Calculated properties

crystal; space group; method; remark; result; experimental value
TlZnO(AsO4); #58; HSE; -; "calculated smallest valence-to-conduction band separation at the same k-point 2.39 eV; calculated E_g^SOC 2.17 eV"; -
ZnMoO4; P2/c; HSE; -; "calculated smallest valence-to-conduction band separation at the same k-point 3.55 eV; calculated E_g^SOC 3.54 eV"; optical gap = 3.17 eV (at an unstated temperature, by optical absorption, on a powder of microcrystals), band gap = 3.22 eV (wolframite)
NaSnN; P63mc; r2SCAN+rVV10; -; calculated smallest valence-to-conduction band separation at the same k-point 1.79 eV; -
Ge2NbOF7; P21; HSE; -; "calculated smallest valence-to-conduction band separation at the same k-point 4.58 eV; calculated E_g^SOC 4.55 eV"; -
Be2SiC2; #115; r²SCAN; -; calculated smallest valence-to-conduction band separation at the same k-point 3.28 eV; -
magnesium molybdenum nitride Mg3MoN4; #31; r2SCANh; -; "calculated smallest valence-to-conduction band separation at the same k-point 4.29 eV; calculated E_g^SOC 4.20 eV; density ρ 3.68 g/cm³; energy above the convex hull of competing phases -74 meV atom⁻¹"; -
calcium aluminum thorium oxide CaAl2ThO6; #11; HSE; -; "calculated smallest valence-to-conduction band separation at the same k-point 6.39 eV; calculated E_g^SOC 6.30 eV"; -
Cu2MgSiTe4; #121; HSE; -; "calculated smallest valence-to-conduction band separation at the same k-point 1.62 eV; calculated E_g^SOC 1.34 eV"; -
SrAl4O7 (strontium dialuminate); #176; HSE; -; calculated smallest valence-to-conduction band separation at the same k-point 6.29 eV; SrAl4O7 (C2/c): optical gap = 5.11 eV (powder, doped with 15% Dy3+, combustion synthesis, UV absorption)
BeO; Pm-3n; HSE; -; calculated smallest valence-to-conduction band separation at the same k-point 7.06 eV; BeO (P63mc): band gap = 10.6 eV
InAlP2; I-42d; HSE; -; calculated smallest valence-to-conduction band separation at the same k-point 2.34 eV; Al0.5In0.5P (alloy, F-43m): smallest direct gap = 2.69 eV (film, 5 K)
Bi2Ge3Se6; C2/m; r2SCAN+D4; -; calculated smallest valence-to-conduction band separation at the same k-point 1.01 eV; -
La6MgO4(PO4)4; #2; HSE; -; "calculated smallest valence-to-conduction band separation at the same k-point 6.69 eV; density ρ 5.10 g/cm³; energy above the convex hull of competing phases 67 meV atom⁻¹"; -
ordered Ba0.5Ca0.5Te; #227; HSE; -; "calculated smallest valence-to-conduction band separation at the same k-point 2.11 eV; calculated E_g^SOC 1.81 eV"; -
lanthanum tantalum oxide LaTa3O9; #11; HSE; -; calculated smallest valence-to-conduction band separation at the same k-point 4.80 eV; -
KBa3Sn2TaO10; #107; HSE; -; calculated smallest valence-to-conduction band separation at the same k-point 3.18 eV; -
strontium scandium aluminum nitride Sr3ScAlN4; #52; HSE; -; "calculated smallest valence-to-conduction band separation at the same k-point 2.77 eV; calculated E_g^SOC 2.67 eV"; -
lanthanum indium nitride LaInN2; #122; HSE; -; "calculated smallest valence-to-conduction band separation at the same k-point 2.19 eV; density ρ 6.36 g/cm³"; -
ZnGaAlSiN4; #7; HSE; -; "calculated smallest valence-to-conduction band separation at the same k-point 4.83 eV; calculated E_g^SOC 4.72 eV; density ρ 4.83 g/cm³; energy above the convex hull of competing phases 0 meV atom⁻¹"; -
HfMo2O8; P4/nnc; HSE; -; "calculated smallest valence-to-conduction band separation at the same k-point 4.65 eV; calculated E_g^SOC 4.53 eV"; -
ScSbO4; #88; HSE; -; "calculated smallest valence-to-conduction band separation at the same k-point 4.15 eV; calculated E_g^SOC 4.15 eV"; -
Na2Mg5Al4P8; P1; HSE; -; calculated smallest valence-to-conduction band separation at the same k-point 2.48 eV; -
Cd3Te2S; #156; r²SCAN; -; calculated smallest valence-to-conduction band separation at the same k-point 0.59 eV; -
bismuth magnesium vanadium oxide BiMg2VO6; #62; HSE; -; "calculated smallest valence-to-conduction band separation at the same k-point 4.61 eV; calculated E_g^SOC 4.31 eV"; -
Ca2AgO2Cl; #166; HSE; -; "calculated smallest valence-to-conduction band separation at the same k-point 4.42 eV; calculated E_g^SOC 4.12 eV"; -
strontium bismuth tantalum oxide Sr12BiTa7O32; #1; HSE; -; "calculated smallest valence-to-conduction band separation at the same k-point 3.69 eV; calculated E_g^SOC 3.71 eV; density ρ 6.22 g/cm³; energy above the convex hull of competing phases 41 meV atom⁻¹"; -
magnesium cadmium beryllium sulfide MgCd2BeS4; #82; HSE; -; "calculated smallest valence-to-conduction band separation at the same k-point 3.37 eV; calculated E_g^SOC 3.34 eV"; -
wurtzite beryllium sulfide; -; HSE; -; calculated smallest valence-to-conduction band separation at the same k-point 6.22 eV; -
BeZr4Ta2Br12; P-1; HSE; -; calculated smallest valence-to-conduction band separation at the same k-point 1.05 eV; -
lithium mercury aluminum oxide LiHg2AlO4; #13; GGA-PBEsol; -; calculated smallest valence-to-conduction band separation at the same k-point 2.15 eV; -
cesium neodymium terbium telluride Cs2NdTbTe4; #51; HSE; 4f levels left out; "calculated smallest valence-to-conduction band separation at the same k-point 1.97 eV; calculated E_g^SOC 1.68 eV"; -
Hf6O11(CO3); #2; HSE; -; calculated smallest valence-to-conduction band separation at the same k-point 5.91 eV; -